Calculated properties

Calculations on HfZr3O8 (P-4m2, tetragonal) ((001) in-plane biaxial strain of +0.8%) with GW (G0W0@PBE) yield a computed smallest direct gap of 5.622 eV. With DFT (PBE), we obtain for rubidium fluoride (Fm-3m, cubic) a computed band gap of 6.09 eV. In experiments on RbF (Fm-3m), the band gap is 10.0 eV (cubic NaCl). Calculations on gallium phosphide (F-43m, cubic) (in the GaAs lattice) with HSEsol yield a computed smallest direct gap of 1.323 eV. As measured, unstrained GaP (zincblende, F-43m) has a smallest direct gap of 2.78 eV (300 K, at zone centre). Calculations on Ta3Nb3C4N2 (Pm, monoclinic) with PET-OMAD-S (machine-learned potential) yield a volume of 11.7 Å³/atom. With rVV10, we obtain for AuSb2GaTe5 (P-3m1, trigonal) (sheared by +4.5% between the [0001] and [1-100] axes) a density of states within about 0.4 eV of the Fermi level of 0.472 states/eV per atom, an energy relative to the unstrained cell of 3.011 meV/atom and a shear stress of 0.679 GPa. Calculations on In2O (Pn-3m) with r2SCAN meta-GGA yield a density of states within about 0.2 eV of the Fermi level of 0.409 states/eV per atom. With DFT (PBE), we obtain for dicobalt boride (I4/mcm, tetragonal) a density of states within about 0.2 eV of the Fermi level of 1.030 states/eV per atom, a spin polarisation near the Fermi level of -49.45 % and a largest spin moment on one atom of 1.044 μB. Experiment gives it an ordered moment of 0.76 μB (tetragonal I4/mcm, for Co, magnetization). With GFN1-xTB (tight binding), we obtain for SnSi5 (P31m, trigonal) an elastic constant C44 of 29.00 GPa. Calculations on Cu2InGaO4 (Imm2, orthorhombic) with SevenNet-0 (machine-learned potential) yield a shear modulus (Hill average) of 35.72 GPa, a Young's modulus (Hill average) of 98.66 GPa, a Poisson's ratio (Hill average) of 0.381, a longitudinal speed of sound in a polycrystal of 5.531 km/s, a transverse speed of sound in a polycrystal of 2.425 km/s and an elastic Debye temperature of 348.1 K. With HSE06@PBE, we obtain for BaCaHf2O6 (I-42m) a computed band gap of 5.94 eV. With DFT (PBEsol), we obtain for Ba2BiTaO6 (Amm2, orthorhombic) (initial space group Amm2) (remark: doubtful) a hole mass (harmonic mean over directions) of 0.206 m_e. With DFT (PBE), we obtain for gold(III) selenide (Fdd2, orthorhombic) (remark: without LO-TO splitting) a highest zone-center phonon frequency of 215 cm-1. With DFT-LDA, we obtain for wurtzite cadmium selenide a shear modulus (Hill average) of 14.77 GPa, a Young's modulus (Hill average) of 40.99 GPa, an elastic constant C11 of 81.31 GPa, an elastic constant C12 of 54.21 GPa and an elastic constant C13 of 45.73 GPa. Measurements on it find a shear modulus of 15.3 GPa, a Young's modulus of 42 GPa, a C11 of 70.46 GPa (hexagonal, single crystal, 298 K), a C12 of 46.09 GPa (single crystal, 300 K) and a C13 of 39.3 GPa (at room temperature, on a single crystal). With r2SCAN+rVV10, we obtain for PtPdGe (I-4m2) (remark: doubtful: it includes the strain energy of another functional's geometry) a formation energy of -0.45 eV/atom. Calculations on Ge5Si7 (P3m1, trigonal) (+2% [1-100] uniaxial strain, lateral dimensions fixed) with DFT (PBEsol) yield a mean distance to the nearest neighbour of 2.399 Å, a shortest distance from Si to its first shell of neighbours of 2.375 Å and a longest distance from Si to its first shell of neighbours of 2.425 Å. With PET-OMat-S (machine-learned potential), we obtain for MgCd3Hg3Te7 (R3m, rhombohedral) a volume of 36.4 Å³/atom. With DFT (PBEsol), we obtain for Au2GaSn2Sb (P-4m2, tetragonal) a volume of 23.6 Å³/atom. Calculations on RuFe (Pm-3m) with PET-OMat-S (machine-learned potential) yield a longitudinal speed of sound in a polycrystal of 5.507 km/s, a transverse speed of sound in a polycrystal of 3.014 km/s and an elastic Debye temperature of 426.0 K. Calculations on ScInO3 (R32, rhombohedral) (ε_[1-100] = -0.5%, uniaxial) with DFT (PBEsol) yield a volume of 12.1 Å³/atom. Calculations on Pb3Zr2SnO9 (Amm2, orthorhombic) with DFT (PBE) yield a density of 8.001 g/cm³, a mean distance to the nearest neighbour of 2.124 Å, a lattice constant a of 4.175 Å, a lattice constant b of 5.884 Å, a lattice constant c of 18.02 Å and a mean distance from the Sn site to its 6 nearest neighbours of 2.097 Å. With LAK, we obtain for Ga3AlP2As2 (Amm2, orthorhombic) a volume of 22.3 Å³/atom. With r2SCAN meta-GGA, we obtain for double perovskite Cs2AgInF6 (Fm-3m) a density of 5.385 g/cm³, a mean distance to the nearest neighbour of 2.349 Å, a lattice constant a of 9.058 Å and a mean distance from the F site to its 2 nearest neighbours of 2.264 Å. Calculations on TaWS2Se2 (C2/m) with DFT-LDA yield a density of states within about 0.2 eV of the Fermi level of 0.497 states/eV per atom. With PW91, we obtain for Na2FeO3 (Cmc21, orthorhombic) ((001) in-plane biaxial strain of -0.5%) a computed smallest direct gap of 0.406 eV.